Calculated properties

compound & space group & case & method & net magnetic moment [μB per atom] & expt. \\
\hline
TlVO$_2$ & #19 & - & PBE+U & 0.50 & - \\
SrV2AgO6 & Cmmm & - & PBE+U & 0.10 & - \\
Ag$_6$MnO$_4$ & #186 & - & r²SCAN & 0.19 & - \\
Cr$_3$Fe$_3$Ga$_2$C$_2$ & #115 & - & RPBE & 0.75 & - \\
MnSiN$_2$ & #33 & +4.5% shear strain between [100] and [001] & PBE+U & 0.00 & - \\
Sr$_2$FeCoO$_6$ & #225 & - & DFT-LDA & 0.53 & SrFe0.5Co0.5O3 (alloy, Pm-3m): saturation moment per atom = 0.6 μB \\
LiTlCrF$_6$ & #147 & - & PBE+U & 0.00 & - \\
MnSe & Cmc21 & - & GGA-PBEsol & 0.00 & - \\
SrPbRu$_2$O$_6$ & #121 & +1% biaxial strain in the (110) plane, other dimensions held & optB88-vdW & 0.29 & - \\
Rb$_3$PbMn$_2$F$_9$ & #123 & - & r²SCAN & 0.00 & - \\
CoPtCu6 & P-6m2 & +1.5% biaxial strain in the (0001) plane, other dimensions held & GGA-PBE & 0.20 & - \\
GdFe$_4$C$_4$ & #86 & - & PBE+U & 0.51 & - \\